DFT-PBE run on B1 magnesia finished: atomic volume = 10 Å³/atom [expt.: volume 9.35 Å³/atom (300 K, diffraction)]
DFT-PBEsol run on Zr2MgN3Br (No. 123) finished: bulk modulus = 147 GPa
DFT-PBEsol run on Pd2Si (Fm-3m), +1.5% biaxial strain in the (001) plane finished: wavenumber of the lowest-lying optical phonon at the Brillouin zone centre (negative if imaginary) = 179.8 1/cm
DFT-PBE run on L12 GaFe3 finished: electronic density of states near the Fermi level (within about 0.2 eV) = 0.461 states/eV per atom, average vF = 2.822 10⁵ m/s, spin polarization near EF = -39.59 %, arithmetic mean of the Voigt and Reuss shear moduli = 58.27 GPa, isotropic Young's modulus in the Voigt–Reuss–Hill (VRH) scheme = 156.9 GPa, elastic tensor component C11 = 194.9 GPa
DFT-PBE run on ordered InSe0.75S0.25, sheet, +1.6% biaxial strain in its plane finished: elastic strain energy = 3.429 meV/atom, avg. in-plane σ2D (tension > 0) = 0.969 N/m
DFT-PBEsol run on chalcopyrite cadmium germanium arsenide, +1.5% biaxial strain in the (001) plane, other dimensions held (remark: without LO-TO splitting) finished: maximum zone-center phonon frequency (no LO-TO splitting) = 251 1/cm [expt.: unstrained CdGeAs2 (I-42d): highest zone-centre phonon 273.7 cm⁻¹ (room-temperature micro-Raman)]
GW (G₀W₀@PBE) run on NbAlPb2O6 (No. 123) finished: computed Eg = 2.2 eV
DFT-PBE run on KInTe2 (I4/mcm), +4.5% biaxial strain in the (110) plane finished: lattice parameter a = 8.930 Å, c lattice constant = 7.784 Å, mass per unit volume = 4.387 g cm⁻³, mean nearest-neighbor separation = 3.108 Å, shortest K nearest-neighbour distance = 3.789 Å, longest K bond length in the first coordination shell = 3.909 Å [expt.: unstrained KInTe2 (I4/mcm): a = 8.598, c = 7.312 Å (296 K, diffraction)]
DFT-PBEsol run on Ga3V3N8 (Pm) finished: lattice parameter a = 7.708 Å, lattice parameter b = 3.185 Å, c lattice constant = 7.961 Å, mass per unit volume = 4.516 g cm⁻³, mean nearest-neighbor separation = 1.821 Å, cell angle beta (conventional cell) = 116.9 deg
DFT-PBE run on CuGe3Te4 (No. 65) finished: atomic volume = 25 Å³/atom
DFT-r2SCAN run on NbTi2WS8 (No. 187) finished: computed Eg = 0.0 eV
PW91 run on NbScBa2O6 (No. 123) finished: computed Eg = 0.4 eV
DFT (LDA) run on gamma-titanium aluminide, -2.4% biaxial strain in the (100) plane (remark: without LO-TO splitting) finished: maximum zone-center phonon frequency (no LO-TO splitting) = 340 1/cm
GFN1-xTB (tight binding) run on wurtzite indium(III) nitride (No. 186), +0.75% biaxial strain in the (10-10) plane finished: elastic strain energy = 0.771 meV/atom, avg. in-plane stress (+ = tension) = 0.939 GPa
DFT-HSE06 run on Cs2CoS2 (Ibam) finished: net magnetization = 0.6 μ_B/atom
DFT-PBEsol run on W2InCuO8 (No. 15), +2.4% biaxial strain in the (100) plane, other dimensions held finished: mean nearest-neighbor separation = 1.912 Å, shortest In nearest-neighbour distance = 2.158 Å, longest In bond length in the first coordination shell = 2.264 Å
GFN1-xTB (tight binding) run on ordered In0.25Ga0.75As (No. 215) finished: atomic volume = 24 Å³/atom
MACE-MPA-0 (machine-learned potential) run on Ga3P2As (No. 119), on the lattice of In3P2As finished: bulk modulus = 18 GPa
PET-OMat-S (machine-learned potential) run on In2Pd8Se (No. 123) finished: atomic volume = 17 Å³/atom
DFT-r2SCAN run on moganite (silicon dioxide), +1% uniaxial strain along [001] finished: elastic strain energy = 0.060 meV/atom, uniaxial stress σ (positive in tension) = 0.596 GPa
DFT-PBE run on AgNaO (No. 111), on the lattice of InAgO finished: mean nearest-neighbor separation = 2.154 Å, mean bond length between the Na site and its 2 nearest neighbours = 2.257 Å
PBE+D3(BJ) run on MoWS2Te2 (No. 187), +0.5% uniaxial strain along [0001] finished: atomic volume = 21 Å³/atom
PBE+D3(BJ) run on Li2P3 (No. 12), at 4.5 GPa finished: lattice parameter a = 5.679 Å, lattice parameter b = 14.89 Å, c lattice constant = 4.233 Å, mass per unit volume = 2.161 g cm⁻³, mean nearest-neighbor separation = 2.214 Å, shortest Li nearest-neighbour distance = 2.257 Å
DFT (LDA) run on Sn3S4Se2 (No. 8) finished: computed direct band gap = 0.884 eV
DFT-PBE run on Cu2MgSe2 (No. 115) finished: bulk modulus = 58 GPa
MACE-MPA-0 (machine-learned potential) run on Be3CdO4 (I-42m), on the lattice of Be3ZnO4 finished: arithmetic mean of the Voigt and Reuss shear moduli = 83.69 GPa, isotropic Young's modulus in the Voigt–Reuss–Hill (VRH) scheme = 225.2 GPa, elastic tensor component C11 = 337.3 GPa, elastic tensor component C12 = 225.7 GPa, elastic tensor component C13 = 203.6 GPa, elastic tensor component C33 = 273.4 GPa
r²SCAN+D3(BJ)-ATM run on ordered HgS0.5Se0.5 (No. 115) finished: formation energy = -0.3 eV per atom
optB88-vdW run on SrH4O3 (No. 26), +0.8% biaxial strain in the (100) plane finished: atomic volume = 9 Å³/atom
DFT-PBE run on rock-salt YBi (Fm-3m) finished: bulk modulus = 55 GPa
DFT-r2SCAN run on Ti5ZrN6 (No. 12), +2% biaxial strain in the (001) plane finished: electronic density of states near the Fermi level (within about 0.4 eV) = 0.428 states/eV per atom, elastic strain energy = 12.45 meV/atom, avg. in-plane stress (+ = tension) = 10.09 GPa
EAM (force field) run on Cu5Ni4Co (No. 187), at 5 GPa finished: atomic volume = 11 Å³/atom
PBE+D3 run on cadmium(II) iodide (CdI2), sheet, -0.8% biaxial strain in its plane finished: ionization potential (IP) = 6.2 eV